DFT results

Compound, Symmetry, System, Functional, Remark, Result, experimental value
Hf4FeGa, P4/mcc, -, r2SCAN meta-GGA, -, cell parameter a 6.418 Å; unit-cell parameter c 5.567 Å, -
molybdenum diphosphide, Cmc21, "point defect Ru_Mo, 1 in every 12 substituted", DFT (PBEsol), -, mean density of states in a window of roughly ±0.4 eV centred on EF 0.189 states/eV per atom, -
FeSeS, P21/c, "point defect Cl_S, 1 in every 8 substituted", PBEsol+DMFT, -, largest screened d-shell local moment in the paramagnetic phase 0.168 μ_B; maximum instantaneous local moment of a d shell 1.546 μ_B, -
manganese(II) selenide, R-3m, "point defect As_Se (site 1 of 2), 1 in every 12 substituted", PBEsol+DMFT, not the ground state, largest screened d-shell local moment in the paramagnetic phase 4.163 μ_B; maximum instantaneous local moment of a d shell 4.238 μ_B, -
ordered In0.125Ga0.125Al0.75N, P3m1, -, HSE06 hybrid DFT, doubtful: it includes the strain energy of another functional's geometry, E_form -1.18 eV per atom, -
Nb4Cr4CN3, Amm2, "point defect O_N (site 2 of 2), 1 in every 6 substituted", r2SCAN meta-GGA, -, mean density of states in a window of roughly ±0.4 eV centred on EF 0.362 states/eV per atom, -
In3AlPSb3, R3m, -, r2SCAN meta-GGA, -, cell parameter a 4.454 Å; unit-cell parameter c 43.74 Å, -
Ba2Nb5O9, P4/mmm, "point defect W_Nb (5-fold site), 1 in every 10 substituted", PET-OMAD-S (machine-learned potential), -, ΔE_sub 1.85 eV, -
Nb2Ru3In, P4/mmm, -, DFT (PBEsol), -, theoretical band gap Eg 0.00 eV, -
ordered PdTeSe0.5S0.5, -, "point defect Br_Se in a sheet, 1 in every 4 substituted", optPBE-vdW, -, mean density of states in a window of roughly ±0.4 eV centred on EF 0.475 states/eV per atom, -
YAgS2, P2/m, -, DFT (PBEsol), -, CBM effective mass 0.57 m_e, -
PtAu2, P-3m1, "neutral point defect C_i, supercell size: 27 atoms", DFT (PBEsol), -, largest displacement of a host atom 0.127 Å, -
BaAl4O7, C2/c, "point defect Si_Al (site 2 of 2), 1 in every 8 substituted", r2SCAN meta-GGA, -, theoretical widest band gap in the vicinity of the Fermi level 4.091 eV; theoretical energy gap between occupied and unoccupied states 0.000 eV, -
Ti3Ru, Fm-3m, -, BEEF-vdW, -, lowest zone-center optical phonon frequency (negative if imaginary) 162.9 cm^-1, -
lanthanum pyrosilicate, P1, "point defect Se_O (site 1 of 14), 1 in every 28 substituted", HSE06 hybrid DFT, -, cell parameter a 6.752 Å; b-axis lattice constant 7.114 Å; unit-cell parameter c 7.128 Å; avg. dopant–NN distance 2.178 Å; change in average atomic volume 3.280 %, -
L12 ScRh3 (311), -, 4.7 Å thin film, HSE06 hybrid DFT, -, theoretical band gap Eg 0.00 eV, -
TiW3, Fm-3m, -, r2SCAN+SOC, doubtful: it includes the strain energy of another functional's geometry, E_form -0.04 eV per atom, -
cupric hexafluorosilicate, P-1, -, SOGGA, -, maximum local spin moment 0.753 μ_B, -
spodumene (LiAlSi2O6), -, "(001) facet, 4.9 Å thin film", HISS, -, CBM depth below vacuum 2.55 eV, -
Bi2InSbTe6, -, "(010) film, about 10 Å thick (on the ordered crystal's own axes), with Ga for the outermost Sb", DFT (PBEsol), -, average nearest-neighbour interatomic distance 3.029 Å; thickness d from the bottommost to the topmost atom 6.259 Å; first-neighbor distance from a substitutional site to the film's host atoms 2.958 Å, -
ordered InAs0.5Sb0.5 (110), I-42d, 8.9 Å thin film, r2SCAN meta-GGA, -, average nearest-neighbour interatomic distance 2.681 Å; slab thickness between the outermost nuclei 7.376 Å; minimum distance between any two atoms 2.613 Å, -
Rb2NiCl5, I4mm, "(100) surface, 14.1 Å film", vdW-DF2, doubtful: it includes the strain energy of another functional's geometry, surface energy 0.21 J/m^2, -
In2GaNSb2 (11-20), P3m1, 10.3 Å thin film, vdW-DF-cx, doubtful: it includes the strain energy of another functional's geometry, surface energy 0.27 J/m^2, -
monoclinic GeO2, P21/c, "(001) surface, 9.6 Å film", HISS, -, theoretical Eg^dir 5.080 eV, "bulk GeO2 (rutile, P42/mnm): band gap = 4.6 eV (single crystal, spectroscopic ellipsometry)"
W2O3I4, P-1, "point defect Se_I (site 3 of 3), 1 in every 16 substituted", rVV10, doubtful: the cell isn't fully relaxed, ΔE_sub 2.19 eV, -
MoAl2 (001), Cmcm, 5.5 Å thin film, r2SCAN+D3(BJ), -, mean density of states in a window of roughly ±0.2 eV centred on EF 0.789 states/eV per atom, -
MoMnIr2, P4/mmm, "neutral point defect V_Mo, vs. pure elements, 32 atoms/cell", r2SCAN meta-GGA, doubtful: it includes the strain energy of another functional's geometry, E_f 1.54 eV, -
In2PAs, Pmn21, "(010) surface, 17.0 Å film", HSE06 hybrid DFT, -, surface energy 0.54 J/m^2, -
GaNbO4, Pnc2, "(010) surface, 4.7 Å film", HSE06 hybrid DFT, -, theoretical band gap Eg 5.18 eV, -
CaIn6Sn, P4/mmm, "neutral In vacancy (site 1 of 2), 32-atom cell, from the pure elements", r2SCAN meta-GGA, doubtful, E_f 0.50 eV, -
Rb2P3, Fmmm, "neutral P vacancy (site 2 of 2), 30-atom cell", r2SCAN meta-GGA, -, average displacement of first-nearest-neighbor atoms away from the defect site 0.047 Å; largest displacement of a host atom 0.090 Å, -
ordered Y3Mg1.5Zn0.5Ga, Cm, -, SevenNet-l3i5 (machine-learned potential), -, volume per atom 24.8 Å³/atom, -